{"compound": "Hf2Te5", "space_group": "Pmma", "method": "r2SCAN+rVV10", "volumetric mass density [g/cm³]": 7.14, "decomposition energy (negative if stable) [meV per atom]": 107, "cohesive energy of the solid [eV/atom]": 4.44}
{"compound": "Pd16S7", "space_group": "I-43m", "system": "spin polarisation off", "method": "r2SCAN+rVV10", "volumetric mass density [g/cm³]": 8.94, "cohesive energy of the solid [eV/atom]": 4.35, "density of states at the Fermi energy [per eV per atom]": 0.663}
{"compound": "Ba4ZnScOsMoO12", "space_group": "P6_3mc", "method": "r2SCAN+U+rVV10", "volumetric mass density [g/cm³]": 6.90, "decomposition energy (negative if stable) [meV per atom]": 43}
{"compound": "Ir2MoO6", "space_group": "P4_2/mnm", "method": "HSE06 hybrid DFT", "calculated VBM–CBM gap [eV]": 0.0}
{"compound": "Ni3Sn", "space_group": "I4/mmm", "method": "r2SCAN meta-GGA", "cell volume per atom [A^3/atom]": 13, "expt.": "Ni3Sn (Fm-3m): volume = 13.37 Å³/atom (diffraction)"}
{"compound": "kyanite (Al2SiO5)", "method": "HSE06 hybrid DFT", "calculated minimum direct band gap [eV]": 7.83, "volumetric mass density [g/cm³]": 3.67, "decomposition energy (negative if stable) [meV per atom]": 12, "expt.": "band gap = 9.4 eV (kyanite, 300 K, normal-incidence specular reflectance), density = 3.63 g/cm³ (kyanite)"}
{"compound": "Ti2Si2O7", "space_group": "P21/c", "method": "r2SCAN+U", "formation enthalpy [eV/atom]": -3.2}
{"compound": "La2SbO5", "space_group": "Pc", "method": "r2SCAN+rVV10", "formation enthalpy [eV/atom]": -3.0}
{"compound": "TiAg2", "space_group": "P6/mmm", "method": "optB86b-vdW", "cell volume per atom [A^3/atom]": 17}
{"compound": "AgCrF7", "space_group": "P21/m", "method": "r2SCAN+U+rVV10", "magnetization M [μB/atom]": 0.0}
{"compound": "Tl6IrO12", "space_group": "R-3", "method": "HSE06 hybrid DFT", "calculated VBM–CBM gap [eV]": 0.7}
{"compound": "Mn3Al2", "space_group": "R3", "method": "r2SCAN meta-GGA", "volumetric mass density [g/cm³]": 4.99, "decomposition energy (negative if stable) [meV per atom]": 117, "cohesive energy of the solid [eV/atom]": 3.52, "density of states at the Fermi energy [per eV per atom]": 0.53}